DFT results

[GGA-PBE] LiAgF₂ (C2/m) (remark: doubtful: it includes the strain energy of another functional's geometry): total-energy difference E − E_Cm = -35.63 meV atom⁻¹
[GGA-PBE] HfZrGe₂O₈ (I4̄m2): formation enthalpy = -2.5 eV per atom
[r²SCAN] L10 TiGa (P4/mmm), biaxial ε∥ = -1.2%, (001) plane (remark: without LO-TO splitting): maximum zone-center phonon frequency (no LO-TO splitting) = 272 cm^-1
[GGA-PBEsol] Mg₂Sb (Fm3̄m): electronic DOS in a window of about ±0.2 eV centered on the Fermi energy = 0.664 states/eV per atom, average vF = 7.729 10⁵ m/s
[GGA-PBE] NiSi2 (Fm-3m): total density of states (TDOS) at EF = 0.296 states/eV per atom, average vF = 7.028 10⁵ m/s, isotropic shear modulus μ (Hill approximation) = 47.71 GPa, Hill-averaged Young's modulus = 128.7 GPa, C11 = 179.9 GPa, C12 = 121.9 GPa
[GGA-PBEsol] InScGaAlO₆ (R3), -0.75% axial strain in the [0001] direction: conduction-band effective mass = 0.34 mₑ
[PBE+D3(BJ)] In4O3 (P21/m): cell length a = 6.882 Å, b lattice parameter = 3.261 Å, c = 11.13 Å, crystal density = 6.991 g/cm³, avg. NN distance rNN = 2.265 Å, interaxial angle β in the conventional cell = 105.2 deg
[GW (G0W0@PBE)] BN (F-43m), -2.4% biaxial strain in the (001) plane, other dimensions held: calculated E_gap = 5.9 eV; vs expt.: unstrained BN (cubic, F-43m): band gap 6.0 eV
[PBE0@PBE] Li₂SiO₃ (Cmc2₁), -3.6% (001) biaxial strain, out-of-plane dimension fixed: calculated minimum direct band gap = 8.665 eV
[MACE-MPA-0 (machine-learned potential)] Hf₂Zr₂N₃ (R3m): isotropic shear modulus μ (Hill approximation) = 90.06 GPa, Hill-averaged Young's modulus = 237.1 GPa, C11 = 378.0 GPa, C12 = 143.3 GPa, C13 = 137.4 GPa, C33 = 347.9 GPa
[DFT-LDA] Ag₂CuSn (Pmm2): formation enthalpy = 0.0 eV per atom
[GGA-PBE] YPtBi (F-43m), -2% uniaxial strain along [111]: average volume per atom = 25 Å^3/atom
[MACE-MPA-0 (machine-learned potential)] Sc₂BiAlO₆ (R3): bulk elastic modulus = 155 GPa
[PET-OMAD-S (machine-learned potential)] In₂BP₂As (Imm2): formation enthalpy = -0.1 eV per atom
[PET-MAD-S 1.6 (machine-learned potential)] TlPbI₃ (Pm3̄m), lattice parameters set to CsPbI₃ values: bulk elastic modulus = 14 GPa
[vdW-DF-cx] AgCu₂Co₂ (R3m): net magnetic moment μ = 0.6 μB per atom
[GGA-PBEsol] TiWO₅ (Pmc2₁), +1.5% [001]/[010] shear strain (remark: doubtful: the cell may not be fully relaxed): calculated minimum direct band gap = 0.870 eV
[r²SCAN+D3(BJ)] In₈Te₃Se₃S₂ (Pm): average volume per atom = 31 Å^3/atom
[GGA-PBE] Nb₃WO₈ (P2/m) (remark: doubtful: it includes the strain energy of another functional's geometry): formation enthalpy = -2.4 eV per atom
[AM05] TiN: C44 = 167.7 GPa; vs expt.: C44 163 GPa (cubic)
[PET-MAD-S 1.6 (machine-learned potential)] 51R-SiC: average volume per atom = 10 Å^3/atom; vs expt.: volume 10.34 Å³/atom (51-layer polytype, diffraction)
[GGA-PBEsol] CaHf₂W₂S₆ (P4/mmm): average volume per atom = 19 Å^3/atom
[SevenNet-0 (machine-learned potential)] LaScFe₄ (F4̄3m): isotropic shear modulus μ (Hill approximation) = 18.02 GPa, Hill-averaged Young's modulus = 50.46 GPa, C11 = 103.9 GPa, C12 = 74.53 GPa, C44 = 20.65 GPa, ν (Hill average) = 0.400
[GGA-PBE] Pb2ZrTiO6 (P4mm) (remark: without LO-TO splitting): maximum zone-center phonon frequency (no LO-TO splitting) = 741 cm^-1